With PBEsol, we obtain for Ge3Sn [P3m1] a unit-cell edge length a of 4.164 Å, a unit cell dimension c of 13.69 Å, a volumetric mass density of 5.437 g/cm^3, an average distance from each atom to its closest neighbor of 2.524 Å and an average distance between Sn and its 4 nearest neighbours of 2.602 Å.

Calculations on InGaSSe [R3m] with PBE+D3(BJ) yield a unit-cell edge length a of 3.803 Å, a unit cell dimension c of 24.01 Å, a volumetric mass density of 4.895 g/cm^3, an average distance from each atom to its closest neighbor of 2.512 Å and an average spacing between adjacent layers of 8.003 Å.

With PBE+D3(BJ), we obtain for NaBH8O7 [P-1] a unit-cell edge length a of 6.615 Å, a length of lattice vector b of 6.981 Å and a unit cell dimension c of 7.239 Å. In the lab, NaBH8O7 (P-1) shows a = 6.837 Å (single crystal, single-crystal X-ray diffraction, on the paper's own axes).

With PBEsol, we obtain for a platinum atom occupying an iron lattice site in FeCo2 [P-3m1] (25% Pt) a unit-cell edge length a of 2.515 Å, a unit cell dimension c of 6.124 Å, an average bond length at the dopant site (12 nearest neighbors) of 2.536 Å and a lattice volume change on a per-atom basis of 3.875 %.